DFT results

[vdW-DF-cx] ZrVWC₂ in R3m, +1.2% biaxial strain in the (0001) plane (remark: doubtful: the k-mesh, or the interpolation on it, may be too coarse): density of states within about 0.2 eV of the Fermi level = 0.316 states/eV per atom
[GW (G0W0@PBE)] YGaAl₂N₄ in P3m1: calculated band gap = 3.05 eV
[DFT-LDA] Pb₂Se₂VO₈Cl in P2₁: mean electron effective mass = 2.02 m_e
[MACE-MPA-0+D3(BJ) (machine-learned potential)] YTaO₄ in C2/m: volume = 15.5 Å³/atom; vs observed: YTaO4 (P2/c): volume = 12.25 Å³/atom (diffraction)
[PBE0@PBE] InAlO3 in R32: calculated band gap = 4.61 eV
[DFT (r2SCAN)] L12 Pt₃In in Pm3̄m, +0.8% biaxial strain in the (111) plane: density of states at the Fermi level = 0.756 states/eV per atom, mean Fermi velocity = 4.095 10⁵ m/s
[rVV10] Bi₈Se₃P in P3m1: formation energy = -0.06 eV/atom
[DFT (PBE)] Ca₄ZnO₅ in I4/mmm: volume = 13.3 Å³/atom